Calculated properties

At the PET-OMat-S (machine-learned potential) level, BiO$_2$ [#15] (uniaxial strain ∥ [100]: -2.4%) shows a cell volume per atom of 14.7 A^3/atom. Measurements on unstrained BiO2 (C2/c) find a volume of 13.98 Å³/atom (diffraction).
At the PET-OMAD-S+D3(BJ) (machine-learned potential) level, Ga3AlPAs3 [Amm2] (-0.75% biaxial strain in the (001) plane) shows a cell volume per atom of 21.3 A^3/atom.
According to vdW-DF2, In$_4$BiSb$_3$ [#215] has a cell volume per atom of 41.1 A^3/atom.
At the rev-vdW-DF2 level, Y$_2$IrSi [#38] shows a cell volume per atom of 21.7 A^3/atom.
At the PET-OMAD-S (machine-learned potential) level, Ca$_3$CdF$_8$ [#221] shows a cell volume per atom of 13.2 A^3/atom.
According to GGA-PBEsol, Al3NP2 [P63mc] (at 5 GPa) has a cell volume per atom of 16.1 A^3/atom.
According to HSE, Hf$_4$ZnGaN$_2$ [#187] has a cell volume per atom of 15.6 A^3/atom.
At the PET-MAD-S 1.6 (machine-learned potential) level, CsBrI$_2$ [#166] shows a cell volume per atom of 46.3 A^3/atom.
According to r2SCAN+rVV10, MoZn2Al [P4/mmm] has a cell volume per atom of 14.1 A^3/atom.
According to GGA-PBEsol, Ca$_2$RhCuGa [#44] (at a pressure of 1.5 GPa) has a cell volume per atom of 19.6 A^3/atom.
At the SevenNet-l3i5 (machine-learned potential) level, Ba$_2$TiMnSe$_6$ [#164] (+1.5% (0001) biaxial strain) (remark: not the ground state) shows a cell volume per atom of 26.5 A^3/atom.
According to GGA-PBEsol, MgTaCu$_2$ [#123] has a cell volume per atom of 14.7 A^3/atom.
According to MACE-MPA-0 (machine-learned potential), B$_4$AsSb$_3$ [#160] has a cell volume per atom of 17.5 A^3/atom.
At the PET-OMat-S (machine-learned potential) level, Al$_4$BAs$_3$Sb$_2$ [#8] shows a cell volume per atom of 23.7 A^3/atom.
According to HSE, Mg4Ga4PN3 [I4mm] has a cell volume per atom of 14.5 A^3/atom.
At the DFT-LDA level, Zr6AlC [R-3] shows a cell volume per atom of 19.2 A^3/atom.
At the GGA-PBEsol level, Sr$_2$Au$_4$ZnAgAl$_4$ [#12] shows a cell volume per atom of 20.5 A^3/atom.
According to rev-vdW-DF2, SrCuTeF [#129] has a cell volume per atom of 20.9 A^3/atom.
At the vdW-DF3-opt2 level, Na$_2$LaScSeS$_3$ [#6] (-1% (010) biaxial strain) shows a cell volume per atom of 22.9 A^3/atom.
At the HSE level, SrZrP$_2$O$_8$ [#147] shows a cell volume per atom of 14.2 A^3/atom.
At the WC level, In4SbAsBi2 [I-4] shows a cell volume per atom of 34.8 A^3/atom.
At the r²SCAN level, ZnGa$_2$SiAs$_4$ [#121] (+2% (100) biaxial strain) shows a cell volume per atom of 22.6 A^3/atom.
At the DFT-LDA level, ZnGa2Se2S2 [C2] shows a cell volume per atom of 21.2 A^3/atom.
At the r²SCAN level, Ba$_4$Se$_3$Te [#139] (uniaxial strain ∥ [110]: +0.5%) shows a cell volume per atom of 38.7 A^3/atom.
According to r²SCAN, CaZnOS [#186] has a cell volume per atom of 17.3 A^3/atom.
At the r²SCAN level, SrAu$_5$ [#216] shows a cell volume per atom of 20.5 A^3/atom. Experiment gives SrAu5 (P6/mmm) a volume of 21.10 Å³/atom (diffraction).
According to GGA-PBEsol, RbBiSe2 [R-3m] has a cell volume per atom of 31.4 A^3/atom.
According to DFT-LDA, Heusler VNi$_2$Ga has a cell volume per atom of 11.4 A^3/atom. In experiments on it, the volume is 12.23 Å³/atom (diffraction).
According to r²SCAN, HfTaCu [#129] has a cell volume per atom of 17.1 A^3/atom.
At the HSE level, Cu$_5$Ge [#155] (+1.6% (0001) biaxial strain) shows a cell volume per atom of 12.7 A^3/atom.
At the vdW-DF2 level, Rb2AgTeH [P4/mmm] shows a cell volume per atom of 32.7 A^3/atom.
According to r²SCAN, CuHg$_2$GaTe$_4$ [#82] has a cell volume per atom of 31.1 A^3/atom.